compound, space group, system, theory, remark, result, measured
MnTiPb2O6, "P4/mmm, tetragonal", -, PET-OMat-S (machine-learned potential), -, polycrystalline shear modulus in the Voigt-Reuss-Hill approximation 83.49 GPa; E_VRH 211.9 GPa; single-crystal elastic constant C11 237.4 GPa; single-crystal elastic constant C12 107.7 GPa; single-crystal elastic constant C13 104.9 GPa; single-crystal elastic constant C33 266.8 GPa, -
ordered Ge0.75Si0.25, "P-6m2, hexagonal", -3% axial strain in the [0001] direction, DFT-r2SCAN, without LO-TO splitting, top zone-centre optical mode 426 cm⁻¹, -
GeSb2SeTe3, -, 2D sheet, RPBE, doubtful: the gap is so narrow that the bands may be inverted, electron band mass 0.10 m0, -
VMoS4, "P-6m2, hexagonal", ε_biax = +3% in the (0001) plane, PBE+D3(BJ), -, density of states N(E) averaged over approximately EF ± 0.2 eV 0.309 states/eV per atom; DOS spin polarization near EF -54.96 %; largest local magnetic moment (spin contribution) 0.751 μB; strain energy per atom 22.84 meV per atom; half-trace of the in-plane stress tensor (compression negative) 7.011 GPa, -
FeYF6, "P4_2/m, tetragonal", -, PBE+U, -, a-axis lattice constant 4.913 Å; unit-cell edge length c 8.321 Å, -
VNbHf2O8, "Cmm2, orthorhombic", -3% axial strain in the [100] direction, DFT (LDA), -, largest local magnetic moment (spin contribution) 1.612 μB, -
carbon (C), "Fmmm, orthorhombic", -, GFN1-xTB (tight binding), -, cell volume per atom 8.5 Å³ per atom, volume = 8.74 Å³/atom (diffraction)
Zn2Cd3S3Se2, "Cm, monoclinic", +2.25% axial strain in the [001] direction, DFT-r2SCAN, -, distance from Se to its farthest first-shell neighbor 2.677 Å; mean lateral strain ε_lat -0.649 %, -